HSEsol run on CaMnGe2O7 [C2, No. 5], vanadium substitutional on Ge, on 1 of 6 sublattice sites finished: calculated maximum gap around the Fermi energy = 2.489 eV, calculated occupied-unoccupied gap = 2.489 eV, net spin magnetic moment per cell = 10 μB, maximum spin magnetic moment on a single atom = 3.444 μB
PBEsol run on YSc2In3N6 [Pmm2, No. 25], C substitutional on N (site 3 of 6), on 1 of 12 sublattice sites (remark: doubtful) finished: net spin magnetic moment per cell = 0.374 μB, maximum spin magnetic moment on a single atom = 0.129 μB
PET-OMat-S (machine-learned potential) run on orthorhombic MnCoSi finished: cell volume per atom = 11.9 Å^3/atom; vs experiment: volume 12.27 Å³/atom (diffraction)
PBEsol run on Ge4SeTe3 [Cm, No. 8] finished: calculated maximum gap around the Fermi energy = 0.468 eV, calculated occupied-unoccupied gap = 0.468 eV
PBEsol run on Fr2WBr6 [Fm-3m, No. 225], (111) surface plane, 6.2 Å thick film finished: surface energy per unit area = 0.08 J/m2
TASK run on Ga4P2SbAs [Pm, No. 6] finished: conduction-band effective mass = 0.14 m₀
GW (G0W0@r2SCAN) run on Ca2RuH6 [Fm-3m, No. 225] finished: calculated minimum direct energy gap = 4.063 eV
PBEsol run on double perovskite Ca2AlNbO6, neutral missing Nb atom, supercell size: 40 atoms finished: net spin magnetic moment per cell = 5 μB, maximum spin magnetic moment on a single atom = 0.574 μB
HSE06 run on LuBiO3 [Pnma], (100) surface, 9.1 Å film finished: ionization potential (IP) = 6.08 eV
rVV10 run on Hf3Zr2S6Te4 [Cm, No. 8], two-dimensional crystal, thickness 1 layer (remark: doubtful: the k-mesh, or the interpolation on it, may be too coarse) finished: density of states within about 0.2 eV of the Fermi energy = 0.139 states/eV per atom
r2SCAN run on SrCuO2 [Cmcm, No. 63], W substitutional on Cu, x_W = 25% finished: lattice constant a = 3.665 Å, unit-cell parameter b = 15.89 Å, unit-cell edge length c = 4.287 Å, mean distance between the dopant and its 4 nearest neighbours = 1.878 Å, relative variation of the volume per atom = 9.463 %
HSE06 run on Mg4SnGeO8 [F-43m, No. 216] finished: density ρ = 4.641 g/cm3, mean nearest-neighbour distance = 1.914 Å, lattice constant a = 8.416 Å, average distance between Ge and its 4 nearest neighbours = 1.797 Å, average distance between Sn and its 4 nearest neighbours = 1.942 Å
HSEsol run on Ti3Cu2 [I4/mmm, No. 139], (101) surface plane, 12.0 Å thick film finished: density of states within about 0.2 eV of the Fermi energy = 0.649 states/eV per atom
r2SCAN+rVV10 run on NbMo3S3Se5 [Cm, No. 8] finished: density of states within about 0.4 eV of the Fermi energy = 0.316 states/eV per atom
WC run on KMnVF6 [P312, No. 149], (11-20) surface plane, 5.5 Å thick film finished: electron affinity = 2.95 eV
PBEsol run on KHI2 [I4/mcm, No. 140] (remark: without LO-TO splitting) finished: maximum zone-center phonon frequency (no LO-TO splitting) = 942 cm⁻¹